1. Ga2AlTe3 (C2/m): r2SCAN+D3(BJ) (remark: without LO-TO splitting) highest-frequency Γ mode without LO–TO splitting 381 cm⁻¹
2. MgLa2 (Cmcm), +0.5% biaxial strain in the (001) plane: SevenNet-l3i5 (machine-learned potential) (remark: without LO-TO splitting) highest-frequency Γ mode without LO–TO splitting 170 cm⁻¹
3. CdI2-type silicon disulfide: optB88-vdW (remark: without LO-TO splitting) highest-frequency Γ mode without LO–TO splitting 550 cm⁻¹ [expt.: SiS2 (bulk chain structure of edge-sharing tetrahedra, Ibam): highest zone-centre phonon 630 cm⁻¹ (Raman)]
4. monoclinic Ag2HgSnS3Se (Cm), ε_[010] = -2%, uniaxial: DFT-PBEsol (remark: without LO-TO splitting) highest-frequency Γ mode without LO–TO splitting 325 cm⁻¹
5. cubic ZrRuFeGe (F-43m): DFT-HSE06 (remark: without LO-TO splitting) highest-frequency Γ mode without LO–TO splitting 258 cm⁻¹
6. D0a NbNi3, ε_[010] = +2%, uniaxial: DFT-r2SCAN (remark: without LO-TO splitting) highest-frequency Γ mode without LO–TO splitting 264 cm⁻¹
7. rhombohedral ordered In0.6Al0.4As0.2Sb0.8 (R3m), -1% (0001) biaxial strain: DFT-PBEsol (remark: without LO-TO splitting) highest-frequency Γ mode without LO–TO splitting 347 cm⁻¹
8. tetragonal BeHgGeTe4 (I-4): DFT-r2SCAN (remark: without LO-TO splitting) highest-frequency Γ mode without LO–TO splitting 437 cm⁻¹